Calculated properties

With DFT-PBE, we obtain for orthorhombic LuBO3 (space group P2_12_12_1) a V/N of 10.1 Å³ per atom. In experiments on LuBO3 (R-3c), the volume is 11.31 Å³/atom (diffraction).
Calculations on tetragonal LuAu2 (space group I4/mmm) with DFT-r2SCAN yield a V/N of 19.8 Å³ per atom.
With r2SCAN+rVV10, we obtain for monoclinic Li2MnS3 (space group C2/m) a V/N of 15.6 Å³ per atom.
Calculations on cubic SrCu3O4 (space group Pm-3n) (NM calculation) with DFT-PBE yield a V/N of 11.8 Å³ per atom.
With DFT-r2SCAN, we obtain for trigonal NaBe4P3 (space group P-3m1) a V/N of 14.6 Å³ per atom.
Calculations on cubic Li4CoF7 (space group F-43m) with r2SCAN+U yield a V/N of 11.7 Å³ per atom.
With r2SCAN+U, we obtain for monoclinic Pb2Fe5O9 (space group C2/m) a V/N of 14.4 Å³ per atom.
Calculations on monoclinic FeVO3(OH) (space group Cc) with r2SCAN+U yield a V/N of 9.1 Å³ per atom.